Simulation summary

* ScAl5N6 (No. 156): PET-MAD-S 1.6 (machine-learned potential) volume 11.0 Å³ per atom
* příbramite (CuSbSe2): PBE hole mass (harmonic mean over directions) 1.080 m_e
* Ta3VN4O4 (No. 8), at the lattice parameters of Ta3NbN4O4: rSCAN calculated band gap 1.64 eV
* Ba4Ti3O10 (No. 64): r²SCAN volume 13.9 Å³ per atom
* double perovskite Ba2ScNbO6 (No. 225), biaxially strained by +1.6% in the (001) plane: PBEsol density 6.008 g/cm³, mean distance to the nearest neighbour 2.189 Å, shortest distance from Sc to its first shell of neighbours 2.078 Å, longest distance from Sc to its first shell of neighbours 2.148 Å, strain normal to the (001) plane -0.899 %
* KBr (No. 225), at the lattice parameters of KCl: PBEsol static dielectric constant 4.4; vs measured: unstrained KBr (Fm-3m): static permittivity 4.78 (298 K, at 2 MHz)
* Sc3Co2PtSn3 (No. 189): PBE volume 18.5 Å³ per atom
* hcp Ag (P63/mmc), +1% uniaxial strain along [0001], other dimensions held: PBE density of states within about 0.2 eV of the Fermi level 0.295 states/eV per atom, energy relative to the unstrained cell 0.680 meV/atom, uniaxial stress, positive in tension 1.464 GPa
* Pb2HfTiO6 (No. 44): MACE-MPA-0 (machine-learned potential) lowest optical phonon at the zone centre (negative if imaginary) 38.48 cm⁻¹
* ScAlN2 (No. 123): SevenNet-l3i5 (machine-learned potential) volume 10.2 Å³ per atom
* YInN2 (No. 156): LDA bulk modulus 114 GPa
* SiO2 (No. 141): BLYP+D4 volume 8.6 Å³ per atom; vs measured: SiO2 (P3121): volume 12.62 Å³/atom (diffraction)